Calculated properties

trigonal CaSnSeO6 (#149) was studied in HSE06 hybrid DFT, where its theoretical Eg (direct) equals 4.413 eV.

trigonal Hf3TiSe5Te3 (#156) (under 4 GPa) was studied in HISS, where its theoretical energy gap equals 0.00 eV.

Within DFT (PBEsol), rhombohedral calcium titanium oxide (#161) (remark: without LO-TO splitting) is found to have a highest optical phonon frequency at Γ of 815 cm^-1.

Within DFT-LDA, cubic La4SbAs3 (#221) is found to have a formation energy from the elements of -1.44 eV atom⁻¹.

tetragonal CaCuAs (#129) was studied in DFT-LDA, where its average DOS within approximately ±0.4 eV of the Fermi level equals 0.137 states/eV per atom.

monoclinic sodium hafnate (#15) was studied in TASK, where its effective mass of electrons equals 0.58 m_0.

NiAlGe (P4/nmm) was studied in r2SCAN meta-GGA, where its mean atomic volume equals 14.3 Å3/atom.

In the lab, GeS2 (I-42d) shows a volume of 22.88 Å³/atom (diffraction). tetragonal germanium(IV) sulfide (#136) was studied in DFT (PBEsol), where its mean atomic volume equals 19.5 Å3/atom.

trigonal Pt2CuAl2 (#156) was studied in HSE06 hybrid DFT, where its formation energy from the elements equals -0.78 eV atom⁻¹.

tetragonal Si3CGe2 (#119) (-2.4% [110] uniaxial strain) was studied in BLYP, where its average DOS within approximately ±0.2 eV of the Fermi level equals 0.054 states/eV per atom, its E_strain equals 4.382 meV/atom and its uniaxial stress (+ tensile, − compressive) equals -3.109 GPa.

Within SevenNet-0 (machine-learned potential), zinc-blende ScN (F-43m) is found to have a highest zone-center phonon frequency of the computed cell of 644.9 cm^-1.

Li2CdSnS4 (I-42m) (+3% biaxial strain in the (001) plane) was studied in r2SCAN+D3(BJ), where its mean electronic dielectric constant ε∞ equals 4.792, its long-wavelength refractive index n∞ averaged over polarisation directions equals 2.189 and its ne − no equals -0.112.

rhombohedral Ca2RuGa3 (#166) was studied in SOGGA, where its average DOS within approximately ±0.4 eV of the Fermi level equals 0.596 states/eV per atom.

InGa5B2Sb8 (R3m) (-3% uniaxial strain along [11-20]) was studied in HSE06 hybrid DFT, where its E_strain equals 6.724 meV/atom and its uniaxial stress (+ tensile, − compressive) equals -2.882 GPa.

tetragonal NiInSn (#139) was studied in r2SCAN meta-GGA, where its average DOS within approximately ±0.2 eV of the Fermi level equals 0.357 states/eV per atom.

Within HSE06 hybrid DFT, tetragonal KCdI2Br (#123) is found to have a theoretical density of 4.130 g cm⁻³, an average nearest-neighbour interatomic distance of 3.099 angstrom, a length of lattice vector a of 5.968 angstrom, a cell parameter along the c axis of 5.477 angstrom and an average distance from the I site to its 2 nearest neighbors of 2.984 angstrom.

Within DFT (PBEsol), V4CrMn (P4/mmm) is found to have a lowest Γ-point phonon frequency excluding acoustic modes (imaginary reported as negative) of 90.90 cm^-1.

Within PET-OMAD-S (machine-learned potential), cubic InNiBi (#216) is found to have a shear modulus (VRH average) of 30.56 GPa, a Hill Young's modulus EH of 81.50 GPa, an elastic stiffness c11 of 146.2 GPa, an elastic stiffness c12 of 49.14 GPa, an elastic stiffness c44 of 22.22 GPa and a Poisson's ratio from the Hill-averaged bulk and shear moduli of 0.333.

Within MACE-MPA-0 (machine-learned potential), orthorhombic CuAlF5 (#71) is found to have a mean atomic volume of 11.9 Å3/atom.

tetragonal Sc2InAlN4 (#99) was studied in WC (remark: doubtful: it includes the strain energy of another functional's geometry), where its formation energy from the elements equals -1.21 eV atom⁻¹.

monoclinic CuBi2CrO6 (#12) was studied in HSE06 hybrid DFT, where its mean atomic volume equals 12.1 Å3/atom.

Within PET-OMat-S (machine-learned potential), tetragonal Ga2SiS (#122) is found to have a mean atomic volume of 22.3 Å3/atom.

tetragonal Ca2AgZn (#123) was studied in HSE06 hybrid DFT, where its mean atomic volume equals 25.9 Å3/atom.

Within rVV10, trigonal GeZr2S3Se3 (#156) (+1.5% equibiaxial strain in (10-10)) is found to have a lowest Γ-point phonon frequency excluding acoustic modes (imaginary reported as negative) of 18.43 cm^-1.